{"compound": "C₆H₅N₃OS", "space_group": "P2₁", "system": "at 6 GPa", "measured": "C6H5N3OS (P21) at ambient pressure: volume 10.86 Å³/atom (diffraction)", "method": "rVV10", "average volume per atom [Å3/atom]": 8}
{"compound": "NiV₂TiSi₂", "space_group": "R-3m", "system": "(0001)-plane biaxial strain: -4.5%", "method": "DFT (r2SCAN)", "average volume per atom [Å3/atom]": 15}
{"compound": "ZrSrTeO₆", "space_group": "P312", "system": "at 6 GPa", "method": "MACE-MPA-0 (machine-learned potential)", "average volume per atom [Å3/atom]": 15}
{"compound": "B₂PAs", "space_group": "I-42d", "system": "+0.8% uniaxial strain parallel to [001]", "method": "GFN1-xTB (tight binding)", "average volume per atom [Å3/atom]": 13}
{"compound": "Sc8AsPBi6", "space_group": "Immm", "system": "+0.5% biaxial strain in the (100) plane", "method": "BEEF-vdW", "average volume per atom [Å3/atom]": 26}
{"compound": "CdS", "space_group": "P6₃mc", "measured": "CdS (F-43m): volume 24.81 Å³/atom (diffraction)", "method": "DFT (LDA)", "average volume per atom [Å3/atom]": 24}
{"compound": "Pt₃Pd₃Rh₂", "space_group": "C222", "method": "PBEsol+SOC", "average volume per atom [Å3/atom]": 14}
{"compound": "CuCaCl₄", "space_group": "I4/mcm", "method": "optPBE-vdW", "average volume per atom [Å3/atom]": 23}
{"compound": "Se3S2", "space_group": "Cc", "method": "rev-vdW-DF2", "average volume per atom [Å3/atom]": 32}
{"compound": "MnFe8Ni3", "space_group": "Pmmm", "method": "HSE03", "average volume per atom [Å3/atom]": 12}
{"compound": "CuUSb₂", "space_group": "P4/nmm", "method": "DFT (r2SCAN)", "average volume per atom [Å3/atom]": 23}
{"compound": "C₇H₄BrNO", "space_group": "P2₁", "system": "at 1 GPa", "measured": "C7H4BrNO (P21) at ambient pressure: volume 11.71 Å³/atom (100 K, diffraction)", "method": "rVV10", "average volume per atom [Å3/atom]": 11}
{"compound": "MgCd2S2Se", "space_group": "I4mm", "method": "DFT-PBEsol", "average volume per atom [Å3/atom]": 20}
{"compound": "ZnCd₂Mg₂Te₅", "space_group": "R3m", "method": "MACE-MPA-0 (machine-learned potential)", "average volume per atom [Å3/atom]": 27}
{"compound": "Zn₄CsSb₂As", "space_group": "P4/mmm", "method": "DFT-PBEsol", "average volume per atom [Å3/atom]": 26}
{"compound": "C₈H₂₆B₂N₄", "space_group": "P-1", "method": "HSE06+D3", "average volume per atom [Å3/atom]": 7}
{"compound": "C2H9N4Te4P", "space_group": "Cc", "method": "rVV10", "average volume per atom [Å3/atom]": 17}
{"compound": "VZnHgGa", "space_group": "Pmmm", "method": "DFT (r2SCAN)", "average volume per atom [Å3/atom]": 16}
{"compound": "HgSbP", "space_group": "R3m", "method": "DFT-PBEsol", "average volume per atom [Å3/atom]": 25}
{"compound": "SnLa₂Br₂", "space_group": "R-3m", "system": "(0001)-plane biaxial strain: +2%", "method": "PET-OMat-S+D3(BJ) (machine-learned potential)", "average volume per atom [Å3/atom]": 36}
{"compound": "S", "space_group": "Pm-3m", "system": "at 1.5 GPa", "measured": "S (Fddd) at ambient pressure: volume 25.76 Å³/atom (298 K, diffraction)", "method": "WC", "average volume per atom [Å3/atom]": 16}
{"compound": "Ga₁₂W", "space_group": "Im-3", "method": "DFT (r2SCAN)", "remark": "doubtful", "average volume per atom [Å3/atom]": 18}
{"compound": "Ta5NbMo6", "space_group": "Immm", "method": "DFT-PBEsol", "average volume per atom [Å3/atom]": 16}
{"compound": "Ba3V2O6", "space_group": "I4/mmm", "method": "DFT-PBEsol", "average volume per atom [Å3/atom]": 15}